DFT results

RS-DDH+SOC run on CaZn₅O₆ [C222] finished: calculated minimum direct energy gap = 3.530 eV
PBEsol+D3 run on Mg₂CdHgSe₄ [I-4] finished: calculated minimum direct energy gap = 1.280 eV
LDA run on InAl2N3 [P3m1], at 3 GPa finished: calculated minimum direct energy gap = 1.355 eV
HSE06+D3(BJ) run on InGeTe3 [P-31m] finished: calculated minimum direct energy gap = 0.922 eV
HISS run on AgPbSeF [P4/nmm], -1.5% biaxial strain in the (001) plane finished: calculated minimum direct energy gap = 2.732 eV
r2SCAN run on MgSnBr₆ [R-3], biaxially strained by -1.5% in the (0001) plane finished: calculated minimum direct energy gap = 1.669 eV
mBEEF run on PbHg₂ZnS₄ [I-42m] finished: calculated minimum direct energy gap = 1.669 eV
evGW0@r2SCAN run on SrAgI₂Br [C2], keeping the BaAgI₂Br lattice finished: calculated minimum direct energy gap = 4.534 eV
HSE06 run on In4AlGaP4Sb2 [P1], on the lattice of In4AlGaAs4Sb2 finished: calculated minimum direct energy gap = 0.446 eV
HSE06+D3 run on HfS₃ [P2₁/m], uniaxial strain ∥ [100]: +3%, transverse dimensions constant finished: calculated minimum direct energy gap = 1.954 eV, strain energy = 5.540 meV atom⁻¹, uniaxial stress (+ tensile, − compressive) = 2.876 GPa; vs measured: HfS3 (monoclinic ZrSe3-type, P21/m): smallest direct gap 2.3 eV (nanostructure, UV-vis-NIR absorption)
rev-vdW-DF2 run on Ag₂LiGaF₆ [Fm-3m], keeping the K₂LiGaF₆ lattice finished: calculated minimum direct energy gap = 2.319 eV
r2SCANh run on Ba₂Sr₂Ti₂Te₇Se [P1] finished: calculated minimum direct energy gap = 1.776 eV
LDA run on Pb₃MgSe₄ [P4/mmm] finished: calculated minimum direct energy gap = 0.187 eV
HSE06 run on Al₆BAs₇ [R3m], keeping the Al₆BP₇ lattice finished: calculated minimum direct energy gap = 1.371 eV
LDA run on Al2NP [Pmc21], at 8 GPa finished: calculated minimum direct energy gap = 0.745 eV
OFR2 run on HP-Bi2O3 [P31c], +1.6% biaxial strain in the (10-10) plane finished: calculated minimum direct energy gap = 1.655 eV; vs measured: unstrained Bi2O3 (β, tetragonal, P-421c): band gap 2.58 eV
HSE06 run on InAlBP3 [Pmn21] finished: calculated minimum direct energy gap = 1.224 eV
PBEsol run on ScAlSi₂O₇ [C2], keeping the LuAlSi₂O₇ lattice finished: calculated minimum direct energy gap = 4.425 eV
r2SCAN run on BeHg₂Te₃ [Cmc2₁] finished: calculated minimum direct energy gap = 0.771 eV
LDA run on ZrS₂Br₂ [C2/m], biaxially strained by +1% in the (001) plane finished: calculated minimum direct energy gap = 1.318 eV
r2SCAN run on Zn₂GeO₄ [I-42d], keeping the Zn₂SiO₄ lattice finished: calculated minimum direct energy gap = 2.818 eV; vs measured: unstrained Zn2GeO4 (R-3): band gap 4.4 eV (powder, diffuse reflectance)
HSE06 run on LiAg₂SbS₄ [I-4], uniaxial [110] strain of -0.5% finished: calculated minimum direct energy gap = 1.984 eV, strain energy = 0.089 meV atom⁻¹, uniaxial stress (+ tensile, − compressive) = -0.233 GPa
HISS+SOC run on SBr [Aea2], at 4 GPa finished: calculated minimum direct energy gap = 3.482 eV
vdW-DF-cx run on ordered Ba₀.₂₅Ca₀.₇₅Te [P4/mmm] finished: calculated minimum direct energy gap = 1.449 eV
HSE06+D3(BJ) run on Sr2Ca2IBr7 [Cm] finished: calculated minimum direct energy gap = 5.215 eV
HSE06 run on Al₆PAs₅ [C222], biaxially strained by +1.5% in the (001) plane finished: calculated minimum direct energy gap = 1.956 eV
HSE06 run on La2NbAsO8 [I-4m2], +2% biaxial strain in the (100) plane, other dimensions held finished: calculated minimum direct energy gap = 5.929 eV
HSE06 run on CdCN₂ [I-42d] finished: calculated minimum direct energy gap = 4.131 eV
LDA run on RbKCaH4 [I4mm] finished: calculated minimum direct energy gap = 2.973 eV
DD-r2SCANH run on NaCaSeCl [R3m] finished: calculated minimum direct energy gap = 4.772 eV
GW (G₀W₀@r2SCAN) run on RbKPtC2 [P3m1] finished: calculated minimum direct energy gap = 1.831 eV
PBEsol+D3 run on Mg₂CuInSe₄ [I-42m] finished: calculated minimum direct energy gap = 0.670 eV